DFT results

| Crystal | Symmetry | Case | Theory | Volume per atom [A^3/atom] | experiment |
|---|---|---|---|---|---|
| Ta5W | Cmmm, no. 65 | - | r²SCAN | 17.6 | - |
| sanmartinite (ZnWO4) | - | uniaxial strain ∥ [010]: -1% | r²SCAN+SOC | 10.9 | unstrained ZnWO4 (P2/c): volume = 11.07 Å³/atom (293 K, diffraction) |
| Sr2PtP | Amm2, no. 38 | - | GGA-PBEsol | 25.6 | - |
| Zr4CN | Cmmm, no. 65 | - | GGA-PBEsol | 16.2 | - |
| Sc3Ni | Immm, no. 71 | - | BEEF-vdW | 20.1 | - |
| In2GeTe4 | C2/m, no. 12 | - | LDA | 28.9 | - |
| InGaAl2N4 | P-42m | +2.4% biaxial strain in the (110) plane | GGA-PBEsol | 12.2 | - |
| CdSnSe | P3m1, no. 156 | - | LDA | 24.4 | - |
| C15b MgCu4Sn | - | (001) in-plane biaxial strain of +2% | HSEsol | 14.5 | - |
| BaSb2Te4 | R-3m, no. 166 | - | LDA | 33.5 | - |
| Be2CdZn2S5 | R3m | at 12 GPa | r²SCAN | 16.4 | - |
| WRu2Zn | Fm-3m, no. 225 | P = 10 GPa | r²SCAN | 13.6 | - |
| TaNi2Al | Fm-3m, no. 225 | - | vdW-DF3-opt1 | 13.1 | - |
| CdMg2Te3 | Cc, no. 9 | - | PBEsol+D3 | 33.1 | - |
| MgIn2Se4 | I-42m | - | PET-OMat-S+D3(BJ) (machine-learned potential) | 27.8 | - |
| ZrAgZn4 | F-43m, no. 216 | - | r²SCAN | 15.9 | - |
| SrIr2As2 | I4/mmm, no. 139 | - | PET-MAD-S 1.6 (machine-learned potential) | 20.2 | - |
| SrCu3Si2 | P6/mmm, no. 191 | - | SevenNet-0 (machine-learned potential) | 16.3 | - |
| Ga2Al4N5As | Cm, no. 8 | - | PET-OMat-S (machine-learned potential) | 12.6 | - |
| Sc3IrGaAl2Ge2 | Amm2, no. 38 | - | PET-OMat-S (machine-learned potential) | 17.7 | - |
| Ba4SbTe2I | I4/mmm, no. 139 | - | vdW-DF-cx | 42.7 | - |
| V4CN | P-3m1, no. 164 | - | GGA-PBEsol | 10.4 | - |
| Ba2Bi2O5 | Ima2 | - | r²SCAN | 19.7 | - |
| CuTlSe2 | P-4m2 | - | LDA | 24.2 | CuTlSe2 (I-42d): volume = 24.81 Å³/atom (diffraction) |
| TiNb3 | Fm-3m, no. 225 | - | OFR2 | 17.4 | - |
| Rh3P3I5F | P31m, no. 157 | - | r²SCAN+D3(BJ)-ATM+SOC | 24.5 | - |
| Nb6Cr | C2/m, no. 12 | uniaxial strain ∥ [100]: +0.5% | SevenNet-l3i5 (machine-learned potential) | 17.6 | - |
| Y2VCu3 | R-3m | - | r²SCAN | 17.9 | - |
| ordered Mg0.25Hg0.75S0.25Se0.5Te0.25 | Cm, no. 8 | (100) in-plane biaxial strain of +2.4% | SevenNet-l3i5+D3(BJ) (machine-learned potential) | 29.7 | - |
| ordered Ca0.2Sr0.8 | R-3m, no. 166 | - | r²SCAN+SOC | 53.2 | - |
| TiTa2Mo5 | I4/mmm | - | GGA-PBEsol | 15.8 | - |
| Ta4Au | I4/m, no. 87 | (110) in-plane biaxial strain of -1% | GGA-PBEsol | 17.4 | - |